DFT results

At the MACE-MPA-0 (machine-learned potential) level, tetragonal Mn6ZnGeN2 (space group P4/mmm) shows an elastic tensor component C44 of 64.81 GPa, an isotropic Poisson ratio (VRH) of 0.267, a longitudinal sound speed in the polycrystalline material of 5.428 km/s, a transverse wave speed c_T in a polycrystalline solid of 3.062 km/s and a Debye characteristic temperature from elastic data of 454.4 K. According to r2SCAN+D3(BJ), trigonal InSb5Te9 (space group P3m1) has a B_0 of 30 GPa. At the TM level, tetragonal BaPbUCoO6 (space group P4/nmm) (remark: doubtful: it includes the strain energy of another functional's geometry) shows a configurational energy (F-43m ordering taken as zero) of 73.92 meV per atom. At the DFT (r2SCAN) level, cubic ZrO2 shows a wavenumber of the lowest-lying optical phonon at the Brillouin zone centre (negative if imaginary) of 244.4 1/cm. At the PET-MAD-S 1.6 (machine-learned potential) level, tetragonal Hf2RuPdAs2 (space group I-42d) shows a wavenumber of the lowest-lying optical phonon at the Brillouin zone centre (negative if imaginary) of 89.73 1/cm. At the HSEsol level, monoclinic C4H12CuN2O6 (space group C2/c) shows a computed band gap of 3.80 eV. According to DFT (PBEsol), cubic Mn3Ir (space group Pm-3n) (remark: not the ground state) has an average volume per atom of 11.7 Å³/atom. According to r2SCAN+D3(BJ), monoclinic C6H4Br2O2S (space group Pc) (remark: doubtful) has an orientationally averaged effective hole mass (harmonic average) of 4.406 m_e. According to hybrid DFT (HSE06), tetragonal VPt (space group P4/nmm) (lattice parameters set to VNi values) has a computed band gap of 0.00 eV. According to CAM-B3LYP, 8H-ZnS (space group P6_3mc) (initial structure: P63mc) has a computed smallest direct gap of 6.053 eV. In the lab, it shows a band gap of 3.83 eV (8H). According to PET-OMat-S (machine-learned potential), ZrNb4N5 (space group C2/m) has a Voigt–Reuss–Hill shear modulus of 105.9 GPa, a Young's modulus E in the Hill approximation of 280.4 GPa, an isotropic Poisson ratio (VRH) of 0.324, a longitudinal sound speed in the polycrystalline material of 7.210 km/s, a transverse wave speed c_T in a polycrystalline solid of 3.679 km/s and a Debye characteristic temperature from elastic data of 546.7 K. At the hybrid DFT (HSE06) level, α-quartz GeO2 (space group P3121) shows an average volume per atom of 14.0 Å³/atom. Experimentally, GeO2 (P3121) has a volume of 13.53 Å³/atom (diffraction). At the OFR2 level, orthorhombic Y2Pt (space group Pnma) shows a density of states N(E) averaged over approximately E_F ± 0.4 eV of 0.944 states/eV per atom. According to WC, MoF3 (space group Pm-3m) has a magnetic moment of 0.75 μB per atom. According to hybrid DFT (HSE06), monoclinic Mg6Zn3HgS2Te8 (space group Cm) (under biaxial strain of +1% in the (100) plane) has a computed band gap of 1.41 eV. According to PBEsol+DMFT, orthorhombic Cr4C3O (space group Cmmm) has a maximum long-time d-shell magnetic moment in the paramagnetic phase of 2.338 μB and an instantaneous d-shell moment (maximum over sites) of 2.813 μB.